Computed values

full-Heusler Ni2HfSn (Fm-3m) was studied in vdW-DF3-opt2, where its longitudinal sound speed c$_{l}$ equals 4.50 km s⁻¹, its speed of sound (shear) equals 2.10 km s⁻¹ and its θ$_{D}$ equals 279 K. When it is measured, the Debye temperature is 280 K (Heusler).

Within PBEsol, wurtzite gallium mononitride (P6$_{3}$mc) is found to have a formation energy from the elements of -0.59 eV/atom. As measured, it has a formation enthalpy of -37.7 kcal/mol (standard heat of formation extracted from N2 equilibrium pressure curve, equilibrium N2 pressure).

Within HSE06, Sr(NO3)2 (Pa-3) is found to have a formation energy from the elements of -1.09 eV/atom. Experiment gives it a formation enthalpy of -978.2 kJ/mol (298 K).

TlCl (Pm-3m) was studied in r2SCAN (remark: without LO-TO splitting), where its ω$_{max}$(Γ) equals 46 cm^-1. Experiment gives TlCl (Pm-3m) a zone-centre TO phonon of 63 cm⁻¹ (infrared reflectivity oscillator fit).

Within BLYP, trippkeite copper(II) metaarsenite (remark: it relaxed far from the starting structure) is found to have a NAC-corrected ω$_{max}$ at Γ of 720 cm^-1.

trigonal SrCd$_{2}$Sb$_{2}$ (P-3m1) was studied in r2SCAN+D4, where its computed band gap equals 0.37 eV.

Within r2SCAN+rVV10, spinel zinc gallium oxide (Fd-3m) is found to have a formation energy from the elements of -2.07 eV/atom.

NdGaO3 (Pnma) was studied in r2SCAN+rVV10, where its atomic volume equals 11.5 Å³ per atom. Experiment gives it a volume of 11.44 Å³/atom (diffraction).

FeCr2O4 (Fd-3m) was studied in HSEsol, where its atomic volume equals 10.2 Å³ per atom. As measured, it has a volume of 10.50 Å³/atom (diffraction).

Within PBEsol, orthorhombic lanthanum iron oxide is found to have a formation energy from the elements of -2.47 eV/atom. Experimentally, it has a formation enthalpy of -1351 kJ/mol (compiled experimental thermochemistry).

Within HSE06, triclinic Cs$_{2}$In$_{2}$(Te$_{4}$O$_{10}$)(TeO$_{3}$)$_{2}$ (P-1) is found to have a computed band gap of 4.43 eV.

AlB2-type chromium diboride (P6/mmm) was studied in PBE, where its atomic volume equals 7.7 Å³ per atom. Measurements on it find a volume of 7.82 Å³/atom (diffraction).

Within r2SCAN+D3, cubic platinum diarsenide (Pa-3) is found to have a C33 of 346 GPa, a C44 of 83.2 GPa and a C66 of 83.2 GPa.

fluorite zirconium(IV) oxide was studied in BEEF-vdW, where its zone-center transverse-optic mode frequency ω$_{TO}$ equals 211 cm^-1. As measured, it has a zone-centre TO phonon of 354 cm⁻¹ (fluorite).

B35 iron monogermanide was studied in LAK, where its spin moment at the Fe site equals 2.79 Bohr magnetons. In experiments on FeGe (P6/mmm), the ordered moment is 1.7 μB (for Fe, roughly).

Within HSE06, Rb3Sb2Br9 (P-3m1) is found to have an atomic volume of 38.4 Å³ per atom. Experiment gives Rb3Sb2Br9 (P-3m1) a volume of 37.89 Å³/atom (diffraction).

Within PBE, FeGe2 (I4/mcm) is found to have a spin moment at the Fe site of 1.49 Bohr magnetons. In experiments on it, the ordered moment is 1.2 μB (for Fe).

Within r2SCAN, LiBa4Ga5Se12 (P-421c) is found to have an atomization energy per atom of 3.91 eV/atom.

Within HSE06, CrB-type ZrNi is found to have an atomic volume of 16.4 Å³ per atom. Experiment gives it a volume of 16.65 Å³/atom (diffraction).

Within HSE06, 2H-molybdenum(IV) selenide is found to have a computed band gap of 1.96 eV. When it is measured, the band gap is 1.1 eV (2H, indirect, bulk).

zinc aluminate spinel was studied in PBE+D3, where its ion-clamped dielectric constant equals 3.45.

Within vdW-DF-cx, orthorhombic CaPtO$_{3}$ (Cmcm) is found to have an aggregate shear modulus of 76.1 GPa, a tensile modulus (isotropic) of 198 GPa, an isotropic Poisson ratio ν of 0.299, a C11 of 354 GPa, a C12 of 99.2 GPa and a C13 of 68.8 GPa.

Within LC-ωPBE, monoclinic KCu$_{3}$S$_{2}$ (C2/m) (using the r²SCAN-relaxed structure) is found to have a computed smallest valence-to-conduction band separation at the same k-point of 6.41 eV. Experimentally, it has a band gap of 1.46 eV (powder, UV-vis absorption).

orthorhombic RuGa$_{2}$ (Fddd) was studied in r2SCAN-L, where its a-axis lattice constant equals 4.759 Å, its unit-cell parameter b equals 8.260 Å and its cell length c equals 8.723 Å. Experiment gives it a = 8.19, c = 8.712 Å (orthorhombic TiSi2 type, ceramic, powder XRD, on the paper's own axes).